Within GGA-PBEsol, PdNiTe4 (P2/m) is found to have a mean atomic volume of 23.0 Å³ per atom.
Within PET-OMat-S (machine-learned potential), AlInGa2Sb4 (Pc) ((2+2) SL) is found to have a mean atomic volume of 31.7 Å³ per atom.
BaSrMnWO6 (R-3m) ((2+2) SL) was studied in GGA-PBEsol, where its mean atomic volume equals 13.0 Å³ per atom.
Within GGA-PBE, Pb2GeSn (P3m1) is found to have a mean atomic volume of 36.7 Å³ per atom.
TaNbS2F4 (P4/mmm) (2 + 2 superlattice) was studied in GGA-PBEsol, where its mean atomic volume equals 19.2 Å³ per atom.
AlGaB4N6 (Pm) ((2+2) SL) was studied in GGA-PBEsol, where its mean atomic volume equals 7.5 Å³ per atom.
Within rigid-ion Morse (force field), SnGeSi2O8 (Pm) ((1+1) SL) is found to have a mean atomic volume of 9.5 Å³ per atom.
Within r²SCAN, TiNbCo2Pt2Al2 (Pmmm) ((2+2) SL) is found to have a mean atomic volume of 14.0 Å³ per atom.
Within r2SCAN+D3(BJ), Mo2SSe2Te (Pm) is found to have a mean atomic volume of 21.0 Å³ per atom.
antiperovskite CdCNi3 was studied in GGA-PBEsol, where its mean atomic volume equals 11.1 Å³ per atom.
Sc2TaNbO8 (Pmmm) (1 + 1 superlattice) was studied in SevenNet-0 (machine-learned potential), where its mean atomic volume equals 12.3 Å³ per atom.
AgIr (P4/mmm) ((1+1) SL) was studied in revPBE, where its mean atomic volume equals 16.3 Å³ per atom.
Within PET-OMat-S (machine-learned potential), Ru4CuNi (P-3m1) ((2+2) SL) is found to have a mean atomic volume of 13.2 Å³ per atom.
ZrWN2 (P-3m1) ((1+1) SL) was studied in GGA-PBEsol, where its mean atomic volume equals 10.9 Å³ per atom.
Within PET-OMat-S+D3(BJ) (machine-learned potential), In2IBr (Amm2) ((3+3) SL) is found to have a mean atomic volume of 33.7 Å³ per atom.
Hf3Ta3Ti2 (Pmma) (2 + 2 superlattice) was studied in MACE-MPA-0 (machine-learned potential), where its mean atomic volume equals 19.6 Å³ per atom.
Eu2STe (P4/mmm) was studied in PET-OMat-S (machine-learned potential), where its mean atomic volume equals 30.7 Å³ per atom.
Within MEAM (force field), Fe2Ni2Co (P4/n) ((2+2) SL) is found to have a mean atomic volume of 11.4 Å³ per atom.
Within PET-OMat-S (machine-learned potential), Al6SnAu (P4/mmm) ((1+1) SL) is found to have a mean atomic volume of 18.1 Å³ per atom.
When HgTe (F-43m) is measured, the volume is 33.85 Å³/atom (diffraction). Within r²SCAN, wurtzite HgTe is found to have a mean atomic volume of 35.6 Å³ per atom.
In the lab, ThZn2 (P6/mmm) shows a volume of 21.71 Å³/atom (diffraction). ThZn2 (P6/mmm) was studied in GGA-PBEsol, where its mean atomic volume equals 20.6 Å³ per atom.
Within Stillinger-Weber (force field), CdHg2Zn3Se3S3 (Cm) ((1+1) SL) is found to have a mean atomic volume of 23.7 Å³ per atom.
Within PET-OMAD-S (machine-learned potential), ZrIn (Pnma) is found to have a mean atomic volume of 22.4 Å³ per atom.
Experiment gives InI (Cmcm) a volume of 37.35 Å³/atom (diffraction). InI (Cmcm) was studied in GGA-PBEsol, where its mean atomic volume equals 34.7 Å³ per atom.